Computed values

PBE run on tetragonal zinc selenide (ZnSe) (space group I4̄m2) finished: volume = 23.6 Å³/atom; vs experiment: ZnSe (F-43m): volume 22.55 Å³/atom (diffraction)
PBEsol run on (100) tetragonal MoGeSi surface (space group I4mm), 8.2 Å thick film finished: work function = 4.80 eV
PBEsol run on TaSi4C5 (space group R3m), B substituting for C (site 5 of 5), 5% B finished: density of states within about 0.4 eV of the Fermi level = 0.225 states/eV per atom
WC run on (110) α-tantalum surface, 9.3 Å thick film (remark: doubtful: it includes the strain energy of another functional's geometry) finished: surface energy = 2.54 J/m2; vs experiment: Ta (bcc, Im-3m): mean surface energy 2.8 J/m²
SevenNet-l3i5+D3(BJ) (machine-learned potential) run on WMoS2Se2 (space group Pm), sheet, 1 layer finished: cleavage energy = 0.53 J/m2
PBEsol run on wolframite-type ScTaO4 (space group P2/c), (001) surface, 5.2 Å film (remark: doubtful: it includes the strain energy of another functional's geometry) finished: surface energy = 1.38 J/m2
r2SCAN run on FeAsS (space group P21/c), (010) surface, 14.0 Å film (remark: doubtful: it includes the strain energy of another functional's geometry) finished: surface energy = 1.31 J/m2
r²SCAN+rVV10 run on Sn2S2SeTe (space group P3m1), As substituting for S (site 1 of 2), 12.5% As finished: density of states within about 0.4 eV of the Fermi level = 0.281 states/eV per atom
PBEsol run on corundum-type In2O3 (space group R-3c), (0001) surface, 9.7 Å film finished: electron affinity = 5.14 eV; vs experiment: In2O3 (Ia-3): electron affinity 4.45 eV
MACE-MPA-0 (machine-learned potential) run on trigonal In₄Al₂PSb₅ (space group P3m1), neutral Al_In defect (site 1 of 4), 36-atom supercell, referenced to the pure elements finished: defect formation energy = -0.28 eV
PBE run on orthorhombic ZrHfTi₂O₈ (space group C222) finished: mean distance from Hf to its 6 nearest neighbours = 2.073 Å
LDA run on tetragonal ordered ZnSe₀.₅S₀.₅ (space group P4̄m2) finished: calculated band gap = 1.52 eV
PBE run on LaGdO3 (space group P3m1), under +1% of biaxial strain in the (0001) plane finished: largest spin moment on one atom = 6.774 μB
r2SCAN run on BiSbOS₂, nanosheet finished: mean distance to the nearest neighbour = 2.328 Å, height between the outermost atoms = 3.285 Å, lattice constant a = 4.141 Å, lattice constant b = 10.31 Å, mean distance from Sb to its 3 nearest neighbours = 2.373 Å, mean distance from Bi to its 3 nearest neighbours = 2.444 Å
PBEsol run on monoclinic Ti₅C₂N₃ (space group C2/m), P_C defect, substituted fraction x = 1/6 (remark: doubtful: it includes the strain energy of another functional's geometry) finished: substitution energy = 1.74 eV
PBEsol run on rhombohedral ReAg₂Cl₆ (space group R3̄), neutral v_Ag defect, 36-atom host supercell finished: calculated widest gap near the Fermi level = 0.439 eV, calculated gap between filled and empty levels = 0.000 eV
r²SCAN+D3(BJ) run on monoclinic ZrPtS₂Se₂ (space group Pm), nanosheet, 1L (remark: doubtful) finished: electron affinity = 4.87 eV
r2SCAN run on (100) FeB-type titanium monosilicide surface (space group Pnma), 13.1 Å thick film (remark: doubtful: it includes the strain energy of another functional's geometry) finished: surface energy = 2.44 J/m2
PBE run on HfSiO4 (space group I41/amd), (110) surface, 4.7 Å film finished: electron affinity = 3.89 eV
PBEsol run on (100) tetragonal RbLiS surface (space group P4/nmm), 6.5 Å thick film finished: calculated band gap = 2.02 eV
PBE run on orthorhombic Hf₂SiGeO₈ (space group Immm) finished: density = 7.508 g/cm³, mean distance to the nearest neighbour = 1.886 Å, lattice constant a = 6.052 Å, lattice constant b = 6.472 Å, lattice constant c = 6.615 Å, mean distance from Si to its 6 nearest neighbours = 1.851 Å
PBEsol run on orthorhombic Au₂In₂SnSb (space group Pmm2), Ag_In defect (site 1 of 4), substituted fraction x = 1/8 finished: substitution energy = 0.20 eV
PBEsol+D3(BJ) run on monoclinic ordered In₀.₅Ga₀.₅Se (space group Cm) (remark: doubtful: it relaxed to a cell whose proportions differ from the given one's by over 8%) finished: calculated band gap = 0.70 eV
LDA run on GeSb2S2Te2, Sn substituting for Sb (site 1 of 2) in a sheet, 25% Sn finished: height between the outermost atoms = 10.30 Å, mean distance from the doped site to its 3 nearest neighbours = 2.687 Å, change in area per atom = -1.881 %
PBEsol run on rhombohedral potassium bismuth sulfide (KBiS₂) (space group R3̄m), (101̄0) slab, 7.2 Å thick film finished: electron affinity = 4.24 eV
PET-OMat-S+D3(BJ) (machine-learned potential) run on monoclinic InGaAlSbAs₂ (space group Pm) finished: longitudinal speed of sound in a polycrystal = 4.378 km/s, transverse speed of sound in a polycrystal = 2.419 km/s, elastic Debye temperature = 268.5 K
r²SCAN+rVV10 run on Ti2VN3 (space group I4/mmm), (001) surface, 12.5 Å film (remark: doubtful: it includes the strain energy of another functional's geometry) finished: surface energy = 1.49 J/m2
MACE-MPA-0 (machine-learned potential) run on VRuN (space group I-4m2), (100) surface, 6.1 Å film finished: surface energy = 1.39 J/m2
r2SCAN run on 6H-ZnS (space group P63mc), P substituting for S (site 3 of 3), 5.56% P finished: calculated widest gap near the Fermi level = 2.420 eV, calculated gap between filled and empty levels = 0.000 eV; vs experiment: undoped ZnS (6H, P63mc): band gap 3.84 eV
LDA run on 1T-CrTe2 (space group P-3m1), sheet, 4 layers finished: work function = 5.37 eV
revPBE run on rhombohedral CaSnF₆ (space group R3̄), In_Sn defect, substituted fraction x = 1/4 (remark: doubtful: it includes the strain energy of another functional's geometry) finished: substitution energy = 2.99 eV
PBE run on monoclinic InAl₆P₇ (space group Cm), neutral v_P defect (site 5 of 7), 42-atom supercell, referenced to the pure elements (remark: doubtful: it includes the strain energy of another functional's geometry) finished: defect formation energy = 4.12 eV